DFT results

## triclinic SbTeSe₃ (P1̄)
r²SCAN+rVV10 results
bulk modulus: 18 GPa

## antifluorite K₂S
r²SCAN+rVV10 results
bulk modulus: 21 GPa

## V6GeSi (Pm-3)
r²SCAN results
bulk modulus: 201 GPa

## rhombohedral Ba₃Pt₂ (R3̄)
r²SCAN results
bulk modulus: 33 GPa

## hexagonal PrPdSn (P6̄2m)
r²SCAN results
bulk modulus: 93 GPa

## tetragonal PbMg₃₀FeO₃₂ (P4/mmm)
r²SCAN+U results
bulk modulus: 162 GPa

## orthorhombic Sr₄FeIrO₈ (Cmmm)
r²SCAN results
bulk modulus: 129 GPa

## rhombohedral FeF₃ (R3̄c)
r²SCAN results
bulk modulus: 24 GPa
experimental value: bulk modulus 14 GPa (time-of-flight neutron powder diffraction to 8.28 GPa)

## rhombohedral BaRhCu₂ (R3m)
r²SCAN results
bulk modulus: 68 GPa

## orthorhombic Na₂Si₂S₅ (Cmcm)
r²SCAN+rVV10 results
bulk modulus: 24 GPa

## tetragonal BeZnSi₂P₄ (I4̄2m)
r²SCAN results
bulk modulus: 98 GPa

## RbZnI3 (Cmc21)
r²SCAN+rVV10 results
bulk modulus: 11 GPa

## orthorhombic Cs₂Ce₂Se₅ (Cmce)
r²SCAN+rVV10 results
bulk modulus: 38 GPa

## rhombohedral KSn₄Se₈ (R3̄m)
r²SCAN results
bulk modulus: 19 GPa

## tetragonal MgMn₅O₈ (I4̄m2)
r²SCAN+U results
bulk modulus: 143 GPa

## monoclinic Y₈P₃S₄ (C2/m)
r²SCAN results
bulk modulus: 88 GPa

## triclinic Ag₂Cr₂O₇ (P1̄)
r²SCAN results
bulk modulus: 44 GPa

## hexagonal ZrTiInN (P6₃mc)
r²SCAN results
bulk modulus: 146 GPa

## orthorhombic Ca₃Zn (Cmcm)
GGA-PBEsol results
bulk modulus: 23 GPa

## rhombohedral CaCoF₆ (R3̄)
r²SCAN+U+rVV10 results
bulk modulus: 33 GPa

## hexagonal Ti₃N (P6₃/mmc)
r²SCAN results
bulk modulus: 160 GPa

## triclinic Ba₄ZrN₄ (P1̄)
r²SCAN results
bulk modulus: 57 GPa

## Hf6C5O (C2/m)
r²SCAN results
bulk modulus: 242 GPa

## monoclinic Ti₄TaIr (C2/m)
r²SCAN results
bulk modulus: 163 GPa

## cubic MgAg₂In (Fm3̄m)
r²SCAN results
bulk modulus: 80 GPa

## monoclinic Y₆C₂N (C2/m)
r²SCAN+rVV10 results
bulk modulus: 71 GPa

## tetragonal RuO₂ (I4₁/amd)
r²SCAN results
bulk modulus: 197 GPa
experimental value: RuO2 (rutile, P42/mnm): bulk modulus 270 GPa (isothermal)

## orthorhombic MnCoP₂ (Pmc2₁)
r²SCAN results
bulk modulus: 164 GPa

## Sc4ZrN5 (I4/m)
r²SCAN results
bulk modulus: 225 GPa

## scheelite-type PbWO₄ (I4₁/a)
r²SCAN+rVV10 results
bulk modulus: 81 GPa
experimental value: bulk modulus 67 GPa

## cubic Cs₂NaTbCl₆ (Fm3̄m)
r²SCAN+rVV10 results
bulk modulus: 25 GPa

## cubic ScZr₆N₈ (Fm3̄m)
r²SCAN results
bulk modulus: 239 GPa